Calculated properties

Q: What does PET-OMAD-S+D3(BJ) (machine-learned potential) give for hexagonal Cd2MgSe3 [P63mc, #186]?
A: The V/N is 26.6 A^3/atom.

Task: estimate the GFN1-xTB (tight binding) result for rhombohedral ordered Ge0.4Si0.6 [R-3m, #166].
Answer: V/N 22.9 A^3/atom

Q: What does PET-MAD-S 1.6 (machine-learned potential) give for monoclinic C6Hf3NbTa2 [C2/m, #12] ((001) biaxial strain, ε = +1%)?
A: The V/N is 11.9 A^3/atom.

Task: estimate the DFT (LDA) result for hexagonal ClGa2Sb [P-6m2, #187].
Answer: V/N 26.0 A^3/atom

Q: What does EAM (force field) give for monoclinic ordered W0.6Mo0.4 [C2/m, #12] ((001) biaxial strain, ε = +0.8%)?
A: The V/N is 16.0 A^3/atom.

Task: estimate the PBE+D3 result for AgBiO2 [Pmc21] (+2% biaxial strain in the (001) plane).
Answer: V/N 16.3 A^3/atom

Experiment gives InAs (F-43m) a volume of 27.79 Å³/atom (diffraction).
Task: estimate the revPBE+D3 result for wurtzite indium monoarsenide.
Answer: V/N 28.7 A^3/atom

Task: estimate the DFT-PBE result for TaCoAl [Cmmm] (at 3 GPa).
Answer: V/N 14.1 A^3/atom

Task: estimate the r²SCAN+D3(BJ) result for tetragonal ordered MgS0.5Se0.5 [P-4m2, #115] (-1.6% [001] uniaxial strain).
Answer: V/N 24.0 A^3/atom

Task: estimate the MACE-MPA-0+D3(BJ) (machine-learned potential) result for trigonal ordered In0.5Ga0.5P0.5Sb0.5 [P3m1, #156] ((0001) biaxial strain, ε = +1.2%).
Answer: V/N 27.7 A^3/atom

Task: estimate the PET-OMAD-S (machine-learned potential) result for trigonal ordered In0.5Al0.5N [P3m1, #156] ((0001) biaxial strain, ε = -0.5%).
Answer: V/N 12.8 A^3/atom

Measurements on SbI3 (R-3) find a volume of 42.20 Å³/atom (diffraction).
Task: estimate the PBE+D3(BJ) result for rhombohedral SbI3 [R-3].
Answer: V/N 40.3 A^3/atom

Q: What does PET-MAD-S 1.6 (machine-learned potential) give for sulvanite-type copper tantalum sulfide [P-43m, #215]?
A: The V/N is 20.8 A^3/atom.

In experiments on unstrained ScB12 (Fm-3m), the volume is 7.80 Å³/atom (diffraction).
Q: What does PET-MAD-S 1.6 (machine-learned potential) give for ScB12 [Fm-3m] (-0.75% biaxial strain in the (110) plane)?
A: The V/N is 7.7 A^3/atom.

Task: estimate the PET-OMAD-S (machine-learned potential) result for rhombohedral ordered Sn0.5Si0.5C [R3m, #160].
Answer: V/N 13.5 A^3/atom

Q: What does DFT-PBEsol give for Fe2PtNi [Pmmm] (-1.6% biaxial strain in the (010) plane)?
A: The V/N is 12.0 A^3/atom.